Calculated properties

AgGaSeS (I212121) / SevenNet-l3i5+D3(BJ) (machine-learned potential) / energy of mixing from AgGaS2 and AgGaSe2 in the I-42d structure 5.050 meV/atom
NbMo3S7Se (P3m1), neutral sulfur-on-molybdenum antisite defect (S_Mo) (site 1 of 3), 36 atoms per supercell, pure elements as reference / PBE (remark: doubtful: it includes the strain energy of another functional's geometry) / formation energy 6.40 eV
InGa2AlSbAs3 (Cm) / SevenNet-l3i5 (machine-learned potential) / formation energy -0.29 eV per atom
aluminum nitride, neutral interstitial aluminum (Al_i), 48-atom supercell / PBEsol (remark: doubtful: the moment doesn't fit the electron count, so bands are partly filled on this k-mesh) / net spin moment of the cell 0.852 μB / largest spin moment on one atom 0.033 μB
SnSiC2 (P63mc), (11-20) surface, 6.7 Å film / PBE / surface energy 1.71 J/m²
ThCoGa4 (Cmcm), (110) face, 4.0 Å thick / PBEsol (remark: doubtful) / density of states within about 0.2 eV of the Fermi level 0.579 states/eV per atom
CsW3O9 (P6/mmm), neutral tungsten monovacancy (V_W), 26-atom supercell / PBE / density of states within about 0.4 eV of the Fermi level 0.635 states/eV per atom
NbWSi4 (C2/m) / PBEsol / density of states within about 0.2 eV of the Fermi level 0.260 states/eV per atom
Sr2CuO4, (001)-oriented slab, around 12 Å in thickness, indices relative to the ordered structure's axes, outermost Sr exchanged for Ba / PBEsol / calculated band gap 0.00 eV
NiIr (P4/mmm), (110) face, 15.1 Å thick / PBE / surface energy 2.56 J/m²
Si2CGe (P3m1) / PBEsol / volume 15.1 Å³ per atom
2H-molybdenum ditelluride (P6_3/mmc), atomically thin sheet, 3-layer / HSE06@PBE / calculated smallest direct gap 1.548 eV [experimental value: MoTe2 (P63/mmc): smallest direct gap 1.06 eV (roughly, as the A exciton's energy, at an unstated temperature, by spectroscopic ellipsometry, on exfoliated multilayer flakes)]
Ga5AlP6 (C222), silicon dopant on a phosphorus site (Si_P) (next to 4 Ga), 1/12 substitution / WC / calculated widest gap near the Fermi level 1.124 eV / calculated gap between filled and empty levels 0.000 eV
CaZnF4 (I4_1/a), (001) face, 5.6 Å thick / PBE / ionization potential 8.20 eV
InGa4Sb5 (Cm) / MACE-MPA-0 (machine-learned potential) / bulk modulus 47 GPa
BaHfO2 (R3m), (11-20) face, 3.7 Å thick / PBE / mean distance to the nearest neighbour 2.098 Å / distance between the film's outermost nuclei 2.732 Å / shortest distance between two atoms 1.915 Å